{"compound": "GdSn", "space_group": "#221", "system": "on the lattice of LaSn", "method": "GGA-PBEsol", "remark": "doubtful", "density of states within about 0.2 eV of the Fermi level [states/eV per atom]": 1.843}
{"compound": "Hf2FeCo6", "space_group": "C2/m", "method": "PET-OMat-S (machine-learned potential)", "lowest optical phonon at the zone centre (negative if imaginary) [cm⁻¹]": 80.30}
{"compound": "Mo2GeSe6", "space_group": "#12", "method": "LDA", "density of states within about 0.2 eV of the Fermi level [states/eV per atom]": 0.289}
{"compound": "RbOsF6", "space_group": "#166", "method": "MS-B86bl", "largest spin moment on one atom [μB]": 2.246}
{"compound": "VTe", "space_group": "Cmcm", "method": "HSE12s", "largest spin moment on one atom [μB]": 2.527}
{"compound": "Mg2Ge2PSb3", "space_group": "#5", "method": "HSE", "lattice constant a [Å]": 13.14, "lattice constant b [Å]": 6.308, "lattice constant c [Å]": 6.193, "density [g/cm³]": 4.275, "mean distance to the nearest neighbour [Å]": 2.512, "β of the conventional cell [°]": 116.7}
{"compound": "MnCo3Al2", "space_group": "#164", "method": "PBEsol+DMFT", "largest lasting moment of a d shell in the paramagnet [μB]": 3.214, "largest instantaneous moment of a d shell [μB]": 3.441}
{"compound": "LaAg2Pb2", "space_group": "#139", "method": "GGA-PBEsol", "density of states within about 0.2 eV of the Fermi level [states/eV per atom]": 0.282}
{"compound": "In4Te2SeS", "space_group": "#160", "method": "r²SCAN+D3(BJ)", "theoretical band gap [eV]": 0.61}
{"compound": "TiCuPd", "space_group": "#191", "method": "GGA-PBEsol", "theoretical band gap [eV]": 0.00}
{"compound": "chalcopyrite magnesium silicon phosphide", "system": "+1% uniaxial strain along [100]", "method": "r²SCAN", "theoretical band gap [eV]": 1.58, "expt.": "unstrained MgSiP2 (chalcopyrite, I-42d): band gap = 2.34 eV (UV-vis-NIR transmittance)"}
{"compound": "anticotunnite magnesium silicide", "system": "at 4 GPa", "method": "MACE-MPA-0 (machine-learned potential)", "volume [Å³ per atom]": 18.3, "expt.": "Mg2Si (Fm-3m) at ambient pressure: volume = 21.34 Å³/atom (diffraction)"}
{"compound": "D019 Ti3Sn", "system": "+2% biaxial strain in the (0001) plane, other dimensions held", "method": "r²SCAN", "remark": "doubtful: the average over energy may be far from the value at the Fermi level itself, and can even change the other way", "density of states within about 0.2 eV of the Fermi level [states/eV per atom]": 1.077}
{"compound": "Rb3NbO4", "space_group": "#121", "system": "+3% biaxial strain in the (100) plane", "method": "HSE", "remark": "doubtful", "hole mass (harmonic mean over directions) [m_e]": 3.886}
{"compound": "Hf3Zr2CrN6", "space_group": "#10", "system": "-1% uniaxial strain along [100]", "method": "GGA-PBEsol", "theoretical band gap [eV]": 0.00}
{"compound": "AlPd6Te", "space_group": "#123", "method": "r²SCAN", "bulk modulus [GPa]": 160}